With DFT-PBE, we obtain for TaBiSr2O6 (space group I4/m, no. 87) (remark: doubtful: it includes the strain energy of another functional's geometry) an energy of formation of -2.53 eV/atom.

Calculations on GeSn3O8 (space group Cmmm) with DFT-PBEsol yield an energy of formation of -1.75 eV/atom.

Calculations on VBiS4 (space group P2/m, no. 10) with MACE-MPA-0 (machine-learned potential) (remark: doubtful: it includes the strain energy of another functional's geometry) yield an energy of formation of -0.36 eV/atom.

With BLYP, we obtain for SnHfO4 (space group P-4m2, no. 115) an energy of formation of -2.48 eV/atom.

With MACE-MPA-0 (machine-learned potential), we obtain for InAlO3 (space group Cc) an energy of formation of -2.36 eV/atom.

Calculations on AlGaSc2O6 (space group Cm, no. 8) with DFT (LDA) yield an energy of formation of -3.24 eV/atom.

Calculations on VHf2TiSi4 (space group Pmmm, no. 47) with DFT-PBEsol yield an energy of formation of -0.47 eV/atom.

Calculations on GaAlSb2 (space group P-4m2) with DFT-r2SCAN yield an energy of formation of -0.24 eV/atom.

With DFT-PBE, we obtain for Sn2ReS6 (space group P-3m1, no. 164) (remark: doubtful: it includes the strain energy of another functional's geometry) an energy of formation of -0.22 eV/atom.

Calculations on Mg2CdAs2 (space group P-3m1, no. 164) with DFT-PBE yield an energy of formation of -0.38 eV/atom.

Calculations on Mg2Pt (space group Fm-3m, no. 225) with SCAN (remark: doubtful: it includes the strain energy of another functional's geometry) yield an energy of formation of -0.80 eV/atom. As measured, Mg2Pt (I4/mcm) has a formation enthalpy of -195.6 kJ/mol, or -0.6758 eV/atom (powder, 298 K, solution calorimetry in tin).

With DFT-PBE, we obtain for Fe11MnLu (space group Imm2, no. 44) an energy of formation of -0.02 eV/atom.